When ordered AlP0.5Sb0.5 [R3m] (under an applied pressure of 1 GPa) is calculated with DFT (LDA), the V/N is 23.9 Å^3/atom.

When Sr2HfSe4 [I4/mmm] is calculated with DFT-r2SCAN, the V/N is 29.4 Å^3/atom.

When TaZrB4 [P6/mmm] is calculated with DFT (LDA), the V/N is 9.3 Å^3/atom.

We ran PET-OMat-S (machine-learned potential) on HfSi2GeO8 [Cmm2] and found that its V/N is 9.6 Å^3/atom.

When Sc2S2Te [Immm] is calculated with PET-OMAD-S (machine-learned potential), the V/N is 24.1 Å^3/atom.

We ran MS-B86bl on MgYZr2C [P4/mmm] and found that its V/N is 21.1 Å^3/atom.

We ran DFT-PBEsol on tetragonal ZrO2 and found that its V/N is 11.1 Å^3/atom. When ZrO2 (P42/nmc) is measured, the volume is 11.13 Å³/atom (diffraction).

We ran DFT-PBEsol on Ta3Mo2Co [P4/mmm] and found that its V/N is 15.5 Å^3/atom.

When LiPtAl2 [Fm-3m] is calculated with HISS, the V/N is 13.7 Å^3/atom. In experiments on it, the volume is 13.44 Å³/atom (diffraction).

We ran N12 on Li2Zn3Al [R-3m] and found that its V/N is 15.6 Å^3/atom.

We ran PET-MAD-S 1.6 (machine-learned potential) on Cd3Mg2S5 [R3m] and found that its V/N is 24.3 Å^3/atom.

When Ta2GaC MAX phase (-1.2% biaxial strain parallel to (0001)) is calculated with DFT-PBEsol, the V/N is 13.8 Å^3/atom.

We ran DFT-PBEsol on AlB2P2As [I-4m2] (+1% biaxial strain in the (001) plane) and found that its V/N is 15.2 Å^3/atom.

When TiB3N4 [Pm] is calculated with GFN1-xTB (tight binding), the V/N is 7.2 Å^3/atom.

We ran DFT-r2SCAN on LiHfPtGa [F-43m] and found that its V/N is 15.3 Å^3/atom.

When P [R-3m] is calculated with vdW-DF-cx, the V/N is 23.5 Å^3/atom. As measured, P (Cmce) has a volume of 19.03 Å³/atom (293 K, diffraction).

We ran DFT-PBEsol on RbScSe2 [R-3m] and found that its V/N is 26.5 Å^3/atom.

When Ga4SbPBi2 [I-4] is calculated with DFT-r2SCAN, the V/N is 27.8 Å^3/atom.

We ran SCAN+rVV10 on NbVRuC [P-6m2] and found that its V/N is 12.4 Å^3/atom.

When MoO3 [Pnna] is calculated with DFT-HSE06, the V/N is 14.2 Å^3/atom. When MoO3 (Pnma) is measured, the volume is 12.69 Å³/atom (diffraction).

We ran DFT-PBEsol on YRhGe3 [I4mm] and found that its V/N is 18.5 Å^3/atom.

When half-Heusler HfCoBi [F-43m] is calculated with r2SCAN+rVV10, the V/N is 19.2 Å^3/atom.

When AgMg2InO4 [I-42m] is calculated with SevenNet-0+D3(BJ) (machine-learned potential), the V/N is 14.1 Å^3/atom.

We ran DFT-r2SCAN on MgLi2SnTe4 [I-4] (under an applied pressure of 1 GPa) and found that its V/N is 31.9 Å^3/atom.